DFT results

## HfZrSi2O8 [#82], -1.2% biaxial strain in the (001) plane
PBEsol results
remark: without LO-TO splitting
highest-frequency Γ mode without LO–TO splitting: 897 1/cm
lab value: unstrained HfZrSi2O8 (alloy, I41/amd): highest zone-centre phonon = 1014 cm⁻¹ (Raman spectroscopy)

## HfZrRh2As2 [#160]
PET-MAD-S 1.6+D3(BJ) (machine-learned potential) results
remark: without LO-TO splitting
highest-frequency Γ mode without LO–TO splitting: 236 1/cm

## Cd3Pt4Li [I4/mmm], on the lattice of Cd3Pt4In
PET-OMAD-S (machine-learned potential) results
remark: without LO-TO splitting
highest-frequency Γ mode without LO–TO splitting: 322 1/cm

## BiCrO3 [R-3c]
PET-OMat-S (machine-learned potential) results
remark: not the ground state; without LO-TO splitting
highest-frequency Γ mode without LO–TO splitting: 664 1/cm

## D022 titanium trialuminide
PET-OMAD-S (machine-learned potential) results
remark: without LO-TO splitting
highest-frequency Γ mode without LO–TO splitting: 334 1/cm

## Ti8Mo2NiPd [#139]
PBEsol results
remark: without LO-TO splitting
highest-frequency Γ mode without LO–TO splitting: 284 1/cm

## H2As2ZrO6 [#164]
SevenNet-l3i5+D3(BJ) (machine-learned potential) results
remark: without LO-TO splitting
highest-frequency Γ mode without LO–TO splitting: 2119 1/cm

## In2NSb [#156], on the lattice of In2NAs
PET-OMat-S (machine-learned potential) results
remark: without LO-TO splitting
highest-frequency Γ mode without LO–TO splitting: 512 1/cm

## fluorite-type cobalt disilicide [#225], +6.75% shear strain between [110] and [001]
GFN1-xTB (tight binding) results
remark: without LO-TO splitting
highest-frequency Γ mode without LO–TO splitting: 349 1/cm

## ordered Mg0.5Cd1.5Pd [#191], on the lattice of MgPd2Zn3
HSE06 results
remark: without LO-TO splitting
highest-frequency Γ mode without LO–TO splitting: 355 1/cm

## CsHg4P2As [P4/mmm]
PBEsol+D3(BJ) results
remark: without LO-TO splitting
highest-frequency Γ mode without LO–TO splitting: 194 1/cm

## gallium(III) antimonide (GaSb) [#205]
r2SCAN results
remark: without LO-TO splitting
highest-frequency Γ mode without LO–TO splitting: 205 1/cm
lab value: GaSb (F-43m): highest zone-centre phonon = 226 cm⁻¹ (by Raman scattering, on a bulk sample)